DFT (PBE) gives HfTiN2 (space group Pmmn) (on the lattice of HfZrN2) a near-Fermi-level density of states (DOS, window half-width ≈ 0.2 eV) of 0.366 states/eV per atom.

WC gives cubic KBH4 (space group F-43m, #216) (+2% [110] uniaxial strain, lateral dimensions fixed) a hole effective mass (harmonic mean over directions) of 1.478 mₑ, a strain energy of 0.053 meV/atom and an axial stress under uniaxial loading (tensile positive) of 0.535 GPa.

DFT (PBEsol) predicts that Ti2AgIn (space group P4mm, #99) (uniaxial strain ∥ [100]: +1%) has a near-Fermi-level density of states (DOS, window half-width ≈ 0.2 eV) of 0.932 states/eV per atom and an average electron speed at the Fermi level of 2.716 10⁵ m/s.

r²SCAN+rVV10 predicts that HfSSe (space group C2/m) (+3.6% shear strain between [010] and [100]) has a strain energy of 1.636 meV/atom and a shear component of the stress tensor of 0.615 GPa.

DFT (PBEsol) gives ScBi2FeO6 (space group R3, #146) (uniaxial strain ∥ [0001]: +2.4%) a strain averaged over the two transverse directions of -0.404 %.

DFT (PBEsol) predicts that ordered K0.5Na0.5TaO3 (space group P4/mmm, #123) has an elastic constant C33 of 462.8 GPa and an elastic constant C44 of 84.90 GPa.

DFT (PBEsol) gives AuAg9InBi (space group Pm, #6) a mean atomic volume of 18 Å³ per atom.

When BaFe2Se4 (I4/m) is measured, the ordered moment is 2.09 μB (for Fe, at 2 K, by neutron diffraction, on a powder). LAK gives BaFe2Se4 (space group P6322, #182) a largest on-site spin moment of 3.426 Bohr magnetons.